With DFT (PBEsol), we obtain for Be2SSe [I-42d, tetragonal] an energy of formation of -0.95 eV/atom.

Calculations on In4Al3P6As [Cm] with HSE06 hybrid DFT yield a theoretical smallest direct gap of 2.216 eV.

Measurements on unstrained MoMgN2 (P63/mmc) find a = 2.924 Å (powder XRD). Calculations on layered hexagonal MoMgN2 (uniaxial strain ε = -2% along [0001]) with r2SCAN meta-GGA yield a lattice constant a of 2.919 Å, a lattice constant c of 10.31 Å, a density of 6.475 g/cm³, a mean distance to the nearest neighbour of 2.118 Å, a shortest distance from Mg to its first shell of neighbours of 2.128 Å and a longest distance from Mg to its first shell of neighbours of 2.128 Å.

With HSE06 hybrid DFT, we obtain for the lanthanum aluminum telluride LaAlTe2 [Pm, monoclinic] a theoretical smallest direct gap of 0.919 eV.

Calculations on intermetallic MgZrPdZn [F-43m, cubic] with rev-vdW-DF2 yield a volume of 17.3 Å³/atom.

Calculations on BaZnGa [P-6m2] with DFT (PBEsol) yield a bulk modulus of 38 GPa.

Calculations on intermetallic La2NiZn [Amm2, orthorhombic] ((001) plane strained biaxially by -1.5%) with AM05 yield a theoretical band gap of 0.00 eV.

Calculations on Ti2VSn [Ama2] with MACE-MPA-0 (machine-learned potential) yield a lowest optical phonon at the zone centre (negative if imaginary) of 71.17 cm⁻¹.

Calculations on Sc2TiSiC [P4/mmm] with rVV10 (remark: doubtful: it includes the strain energy of another functional's geometry) yield an energy of formation of -0.59 eV/atom.

With HSE06 hybrid DFT, we obtain for the cadmium mercury zinc sulfide Cd2HgZnS4 [R3m, rhombohedral] (uniaxial strain ε = +1% along [1-100]) a theoretical smallest direct gap of 1.548 eV, an energy relative to the unstrained cell of 0.427 meV/atom and a uniaxial stress, positive in tension of 0.572 GPa.

With r2SCAN meta-GGA, we obtain for LuCoC2 [Amm2] (+2.25% shear strain between [001] and [010]) a mean distance to the nearest neighbour of 1.797 Å, a shortest distance from C to its first shell of neighbours of 1.376 Å and a longest distance from C to its first shell of neighbours of 1.376 Å.

Calculations on the magnesium cadmium zinc oxide Mg3Cd3Zn2O8 [P4mm, tetragonal] with MACE-MPA-0 (machine-learned potential) yield a bulk modulus of 136 GPa.

Calculations on In5SnBiSb2Te [P1] with DFT (PBEsol) yield a bulk modulus of 38 GPa.

With HSEsol, we obtain for Mg3La3AlGa2Si3 [C2] a density of states within about 0.4 eV of the Fermi level of 0.297 states/eV per atom.

Calculations on AlHfPtPd [F-43m] with SevenNet-l3i5 (machine-learned potential) yield a volume of 16.6 Å³/atom.

Calculations on intermetallic TiMo3 [Immm, orthorhombic] with r2SCAN meta-GGA yield a volume of 15.6 Å³/atom.

With AM05, we obtain for Zr4AsN2S [P-6m2, hexagonal] a theoretical band gap of 0.00 eV.

Calculations on intermetallic La3Y [Pm-3m, cubic] with DFT (PBEsol) yield a bulk modulus of 32 GPa.

Calculations on intermetallic TaVSn2 [I4mm, tetragonal] with PET-OMat-S (machine-learned potential) yield a volume of 21.3 Å³/atom.

Calculations on the rubidium lithium zinc oxide RbLiZnO2 [P3m1, trigonal] with DFT (PBEsol) yield a bulk modulus of 74 GPa.

Calculations on the beryllium copper chloride BeCu2Cl4 [I-42m, tetragonal] with GFN1-xTB (tight binding) yield an elastic constant C44 of 14.25 GPa, a Poisson's ratio (Hill average) of 0.366, a longitudinal speed of sound in a polycrystal of 3.931 km/s, a transverse speed of sound in a polycrystal of 1.808 km/s and an elastic Debye temperature of 218.3 K.

Calculations on Mn2La2O3S2 [I4/mmm, tetragonal] with PBEsol+DMFT yield a largest lasting moment of a d shell in the paramagnet of 4.770 μB and a largest instantaneous moment of a d shell of 4.794 μB.

Calculations on Ca3Sr3GeO8 [C2/m, monoclinic] ((001) plane strained biaxially by +3%) with rigid-ion Morse (force field) yield an energy relative to the unstrained cell of 16.46 meV/atom and a mean in-plane stress, positive in tension of 5.261 GPa.

With rVV10, we obtain for Zr2HfS2Se4 [P3m1] a mean electron mass of 0.52 m_e.

Calculations on intermetallic HfZrCu2 [P4mm, tetragonal] (fixed HfZrAg2 cell) with LAK yield a density of states within about 0.2 eV of the Fermi level of 0.636 states/eV per atom and a mean Fermi velocity of 3.783 10⁵ m/s.

Calculations on intermetallic Mg2Zr3Cu [P4/mmm, tetragonal] with HSE06 hybrid DFT (remark: doubtful: it includes the strain energy of another functional's geometry) yield an energy of formation of 0.08 eV/atom.

Calculations on the hafnium titanium silicide HfTiSi [P4/nmm, tetragonal] (uniaxial strain ε = +2.4% along [110]) with DFT-LDA yield a volume of 16.6 Å³/atom.

Calculations on intermetallic MgScPt [Cmcm, orthorhombic] with MACE-MPA-0 (machine-learned potential) yield a shear modulus (Hill average) of 37.31 GPa, a Young's modulus (Hill average) of 99.06 GPa, a Poisson's ratio (Hill average) of 0.328, a longitudinal speed of sound in a polycrystal of 4.322 km/s, a transverse speed of sound in a polycrystal of 2.188 km/s and an elastic Debye temperature of 274.7 K.

With DFT (PBEsol), we obtain for tetragonal HfSrO3 a mean electronic relative permittivity of 4.485, a long-wavelength refractive index (mean over directions) of 2.118 and a birefringence (extraordinary less ordinary index) of 0.034.

Calculations on Pb4GeSn3 [Cmm2, orthorhombic] (uniaxial strain ε = +3.6% along [001]) with DFT (PBEsol) (remark: without LO-TO splitting) yield a top optical phonon of 186 cm-1.

Calculations on the magnesium lead fluoride MgPbF6 [R-3, rhombohedral] with MACE-MPA-0 (machine-learned potential) yield a volume of 12.4 Å³/atom.

Calculations on PtHf2S4Se2 [C2/m, monoclinic] with HSE06+D3(BJ) yield a volume of 21.0 Å³/atom.